DFT results

We ran r2SCAN on MgHg2SSe2(010) surface (Cmc21, No. 36) (10.9 Å thick film) and found that its computed direct gap Eg,dir is 1.369 eV.
When FrLiZnPo2 (I-4m2) is calculated with HSE06, the computed direct gap Eg,dir is 1.264 eV.
We ran LDA on InGa2B2P5(11-20) surface (R3m, No. 160) (5.4 Å thick film) (remark: doubtful: the cells may differ in a second way, such as a distortion that only some of them made, so their differences needn't come from the stated change) and found that its computed direct gap Eg,dir is 0.308 eV.
When BaZrN2(100) surface (P4/nmm, No. 129) (6.2 Å thick film) is calculated with PBEsol, the computed direct gap Eg,dir is 1.164 eV. Measurements on bulk BaZrN2 (P4/nmm) find a smallest direct gap of 1.99 eV (298 K, diffuse reflectance).
When YO2(010) surface (C2/m, No. 12) (9.3 Å thick film) is calculated with HISS, the computed direct gap Eg,dir is 4.580 eV.
We ran HSE06+D3 on a two-dimensional structure of CdAt2 (P-3m1, No. 164) (thickness 1 layer) and found that its computed direct gap Eg,dir is 2.846 eV.
We ran HISS on KLiPdCl6(11-20) surface (P312, No. 149) (6.3 Å thick film) and found that its computed direct gap Eg,dir is 3.626 eV.
When CsI4(001) surface (P21/c, No. 14) (20.4 Å thick film) is calculated with HSE06, the computed direct gap Eg,dir is 2.739 eV.
We ran PBEsol on Mg2SnSiP4 (I-4, No. 82) and found that its computed direct gap Eg,dir is 1.574 eV.
We ran HISS on a two-dimensional structure of InAlCl6 (C2, No. 5) (2 monolayers) and found that its computed direct gap Eg,dir is 6.145 eV.
We ran HSE06 on In5N2PAs2(11-20) surface (R3m, No. 160) (5.9 Å thick film) and found that its computed direct gap Eg,dir is 1.242 eV.
When Bi2O2Se(001) surface (C2/c, No. 15) (11.5 Å thick film) is calculated with HSE06, the computed direct gap Eg,dir is 2.663 eV.
We ran HISS on TiSnS4(010) surface (P21/c, No. 14) (9.2 Å thick film) and found that its computed direct gap Eg,dir is 1.638 eV.
When the (11-20) surface of SrZnO2 (R-3m) (5.7 Å film) is calculated with HSE06, the computed direct gap Eg,dir is 3.692 eV. In the lab, SrZnO2 (Pnma) shows a band gap of 3.95 eV (nanostructure, optical absorption edge).
When NaMgSb (P4/nmm) is calculated with r2SCAN, the computed direct gap Eg,dir is 1.628 eV.
When ScInZnSe3 (P21/m) is calculated with TASK, the computed direct gap Eg,dir is 2.032 eV.